DFT results

MS-PBEl run on IrLaSb (space group I4₁md, no. 109) finished: theoretical band gap = 0.00 eV
HSEsol+SOC run on Zn₃AuCa₂ (space group Cm, no. 8) finished: theoretical band gap = 0.00 eV
PBEsol run on ZnBeS₂ (space group Pmn2₁, no. 31) finished: theoretical band gap = 2.69 eV
HSE06+D3(BJ) run on SnZr₂S₃Se₃ (space group P3m1, no. 156) finished: theoretical band gap = 0.87 eV
HSE06 run on Ni₂VHfGe₄ (space group P4mm, no. 99) finished: theoretical band gap = 0.00 eV
PBEsol run on zinc-blende BeTe, +0.5% biaxial strain in the (111) plane finished: theoretical band gap = 1.82 eV; vs experimental value: unstrained BeTe (zinc blende, F-43m): band gap 2.8 eV (300 K, indirect, optical reflection)
PBEsol run on AgTa₅ (space group P2/m, no. 10) finished: theoretical band gap = 0.00 eV
HSE06 run on ScBiS₃ (space group P2₁/m, no. 11) finished: theoretical band gap = 2.34 eV
DD-r2SCANH run on FrBrCl (space group C2/m, no. 12), at 4 GPa finished: theoretical band gap = 4.02 eV
HSE06 run on ordered Zr₀.₂₅Ti₀.₇₅Ag (space group P4mm, no. 99) finished: theoretical band gap = 0.00 eV
PBE0 run on AlGaHgTe₂SSe (space group P1, no. 1) finished: theoretical band gap = 2.28 eV
PBEsol run on CdZn2Se3 (space group Imm2), at 1 GPa finished: theoretical band gap = 0.92 eV
QSGW run on Mg₂Si₂P₃Sb (space group C2, no. 5), on the lattice of Mg2Si2P3As finished: theoretical band gap = 1.61 eV
ωB97X run on TiSc₂SrO₆ (space group P3̄m1, no. 164) finished: theoretical band gap = 8.07 eV
r2SCAN+rVV10 run on HgAu₂SiS₃Te (space group Cm, no. 8), +2.25% biaxial strain in the (001) plane finished: theoretical band gap = 0.30 eV
r2SCAN-L run on AlPtNiTi (space group F4̄3m, no. 216) finished: theoretical band gap = 0.00 eV
HSE06+D3(BJ) run on Bi₂Au₂O₂SSe (space group P4mm, no. 99), on the lattice of Ag2Bi2O2SSe finished: theoretical band gap = 0.69 eV
RS-DDH run on InGaAl2N4 (space group R-3m), +2% biaxial strain in the (0001) plane finished: theoretical band gap = 3.07 eV
HSE06 run on Ga3BN3As (space group P3m1) finished: theoretical band gap = 0.00 eV
r2SCAN0 run on ZnHg₃STe₃ (space group R3m, no. 160) finished: theoretical band gap = 1.33 eV
HSE06 run on ordered SnS₀.₅Se₁.₅ (space group P1̄, no. 2) finished: theoretical band gap = 1.14 eV
HSE06 run on SnSbO₂I (space group I4mm, no. 107) finished: theoretical band gap = 2.02 eV
DD-RSH-CAM run on GaLiO₂ (space group I4̄2d, no. 122) finished: theoretical band gap = 7.16 eV; vs experimental value: GaLiO2 (orthorhombic, Pna21): band gap 5.6 eV
HISS run on orthorhombic NiSi (space group Pnma, no. 62) finished: theoretical band gap = 0.00 eV; vs experimental value: band gap 0 eV (a metal, no gap)